Computed values

formula	symmetry	system	theory	remark	result	measured
N4TbTiV	Pnma, no. 62	-	DFT-r2SCAN	-	calculated density 5.80 g/cm3; formation energy with respect to competing phases 13 meV/atom	-
BClK4N2	Cmmm, no. 65	treated as non-magnetic	DFT-r2SCAN	-	calculated density 2.12 g/cm3; cohesive energy 3.47 eV atom⁻¹	-
InSbTe	Pnma	-	r2SCAN+rVV10	-	net magnetic moment μ 0.00 μ_B/atom	-
Ag2GaInSe4	I-4, no. 82	-	G0W0 with the Wannier-Mott model (from r2SCAN)	with the binding by the Wannier-Mott model	calculated Eg^opt (G0W0+BSE) 1.19 eV; G0W0-BSE energy of the first direct exciton 1.19 eV	AgGa0.5In0.5Se2 (alloy, I-42d): band gap 1.4 eV (optical transmission edge)